First-principles data

Calculations on the (101̄0) CaNi₂Ga surface (P6₃/mmc) (10.6 Å thin film) with r2SCAN meta-GGA (remark: doubtful) yield a density of states within about 0.2 eV of the Fermi level of 0.791 states/eV per atom.
With DFT (PBEsol), we obtain for the (100) PtSnTe surface (Pca2₁) (13.0 Å thin film) a density of states within about 0.2 eV of the Fermi level of 0.406 states/eV per atom.
Calculations on the (101) Mg₄SnSb surface (P4/mmm) (7.8 Å thin film) with r2SCAN meta-GGA yield a density of states within about 0.2 eV of the Fermi level of 0.190 states/eV per atom.
In experiments on CrB2 (P6/mmm), the ordered moment is 0.5 μB (for Cr, in a cycloidal order, by neutron scattering, on a very thin sample). Calculations on AlB2-type CrB₂ (P6/mmm) with BLYP yield a density of states within about 0.2 eV of the Fermi level of 0.889 states/eV per atom, a mean Fermi velocity of 2.543 10⁵ m/s, a spin polarisation near the Fermi level of 54.76 % and a largest spin moment on one atom of 0.870 μB.
With rMS-RPBEl, we obtain for the (110) surface of VCrFeSi (F-43m) (8.0 Å film) (remark: doubtful) a density of states within about 0.2 eV of the Fermi level of 0.571 states/eV per atom, a spin polarisation near the Fermi level of -39.58 % and a largest spin moment on one atom of 2.774 μB.
Calculations on the (110) MoAl surface (Fd3̄m) (4.4 Å thin film) with DFT (PBEsol) yield a density of states within about 0.2 eV of the Fermi level of 1.143 states/eV per atom.
With DFT-LDA, we obtain for Ni₂As (Fm3̄m) a density of states within about 0.2 eV of the Fermi level of 0.875 states/eV per atom and a mean Fermi velocity of 4.308 10⁵ m/s.
Calculations on orthorhombic IrSi with DFT (PBEsol) yield a density of states within about 0.2 eV of the Fermi level of 0.425 states/eV per atom.